First-principles data

cubic strontium hafnium oxide (space group Pm-3m, no. 221), at 5 GPa
functional: PBE
lattice constant a: 4.110 Å
density: 7.514 g/cm³
mean distance to the nearest neighbour: 2.225 Å
measured: SrHfO3 (perovskite) at ambient pressure: density 7.74 g/cm³ (from unit-cell volume); SrHfO3 (perovskite, Pm-3m) at ambient pressure: a = 4.08 Å (cubic perovskite cell)

ordered In₀.₆Ga₀.₄P₀.₆As₀.₄ (space group Imm2, no. 44), (001) biaxial strain, ε = +1%
functional: PBEsol
lattice constant a: 4.119 Å
lattice constant b: 4.130 Å
lattice constant c: 28.75 Å
density: 4.934 g/cm³
mean distance to the nearest neighbour: 2.484 Å
shortest distance from In to its first shell of neighbours: 2.542 Å

Gd₂GaAl₂ (space group Fdd2, no. 43)
functional: PBE+U
lattice constant a: 10.21 Å
lattice constant b: 14.97 Å
lattice constant c: 5.989 Å

spinel MnRh₂O₄
functional: PBE+U
lattice constant a: 8.725 Å
measured: a = 8.613 Å (spinel)

zinc-blende SiGe (space group F-43m)
functional: PBEsol
lattice constant a: 5.539 Å
density: 3.937 g/cm³
mean distance to the nearest neighbour: 2.398 Å
shortest distance from Si to its first shell of neighbours: 2.398 Å
longest distance from Si to its first shell of neighbours: 2.398 Å

InGaPAs (space group Pmm2), -1.5% biaxial strain in the (001) plane
functional: PBE
lattice constant a: 4.050 Å
lattice constant b: 4.076 Å
lattice constant c: 5.962 Å
density: 4.901 g/cm³
mean distance to the nearest neighbour: 2.471 Å
shortest distance from In to its first shell of neighbours: 2.561 Å

tetragonal tungstic oxide (space group P4/ncc, no. 130), (001) biaxial strain, ε = +1.2%
functional: r2SCAN
lattice constant a: 5.283 Å
lattice constant c: 7.910 Å
density: 6.975 g/cm³
mean distance to the nearest neighbour: 1.821 Å
shortest distance from W to its first shell of neighbours: 1.741 Å
longest distance from W to its first shell of neighbours: 1.900 Å
measured: unstrained WO3 (P21/c): density 7.29 g/cm³ (298 K); unstrained WO3 (P4/ncc): a = 5.288, c = 7.863 Å (diffraction)

Tb₉V₃RePd (space group Pm, no. 6)
functional: PBE
lattice constant a: 9.486 Å
lattice constant b: 8.946 Å
lattice constant c: 9.530 Å
β of the conventional cell: 119.8 °

Sr₂CuCoO₆ (space group P4/mmm, no. 123)
functional: PBEsol
lattice constant a: 3.812 Å
lattice constant c: 7.596 Å
density: 5.923 g/cm³
mean distance to the nearest neighbour: 2.032 Å
shortest distance from Cu to its first shell of neighbours: 1.906 Å
longest distance from Cu to its first shell of neighbours: 1.976 Å

ordered Sn₀.₅Ge₀.₂₅Si₀.₂₅ (space group Pmm2, no. 25)
functional: PBE
lattice constant a: 4.287 Å
lattice constant b: 4.342 Å
lattice constant c: 6.182 Å
density: 4.880 g/cm³
mean distance to the nearest neighbour: 2.586 Å
shortest distance from Si to its first shell of neighbours: 2.519 Å

orthorhombic indium(II) sulfide, (001) biaxial strain, ε = -0.75%
functional: PBEsol
lattice constant a: 4.324 Å
lattice constant b: 10.62 Å
lattice constant c: 3.968 Å
density: 5.352 g/cm³
mean distance to the nearest neighbour: 2.508 Å
shortest distance from In to its first shell of neighbours: 2.508 Å
measured: InS (Pnnm): a = 4.443, b = 10.642, c = 3.94 Å (diffraction, on the paper's own axes); unstrained InS (Pnnm): density 5.18 g/cm³

ordered SnMoS₀.₅Se₃.₅ (space group P3m1, no. 156), (11-20) biaxial strain, ε = -0.8%
functional: rev-vdW-DF2
lattice constant a: 3.454 Å
lattice constant c: 25.80 Å
density: 6.280 g/cm³
mean distance to the nearest neighbour: 2.636 Å
shortest distance from Mo to its first shell of neighbours: 2.468 Å
longest distance from Mo to its first shell of neighbours: 2.591 Å

In₆WO₁₂ (space group R-3, no. 148), (0001) biaxial strain, ε = +4.5%
functional: PBEsol
lattice constant a: 9.940 Å
lattice constant c: 8.623 Å
density: 7.190 g/cm³
mean distance to the nearest neighbour: 2.067 Å
shortest distance from W to its first shell of neighbours: 1.938 Å
longest distance from W to its first shell of neighbours: 1.938 Å
measured: unstrained In6WO12 (R-3): a = 9.494, c = 8.952 Å

TiIrPd₂Si₄ (space group Pm, no. 6), (001) biaxial strain, ε = +2%
functional: PBEsol
lattice constant a: 5.294 Å
lattice constant b: 3.950 Å
lattice constant c: 6.030 Å
density: 8.180 g/cm³
mean distance to the nearest neighbour: 2.477 Å
shortest distance from Ti to its first shell of neighbours: 2.541 Å

In2PBr (space group Pmn21), +3% uniaxial strain along [100]
functional: PBE+D3(BJ)
lattice constant a: 3.973 Å
lattice constant b: 11.16 Å
lattice constant c: 5.392 Å
density: 4.729 g/cm³
mean distance to the nearest neighbour: 2.670 Å
shortest distance from Br to its first shell of neighbours: 2.775 Å

HfWO₄ (space group Pc, no. 7)
functional: PBE
lattice constant a: 5.207 Å
lattice constant b: 4.927 Å
lattice constant c: 5.533 Å
density: 10.09 g/cm³
mean distance to the nearest neighbour: 1.992 Å
β of the conventional cell: 98.75 °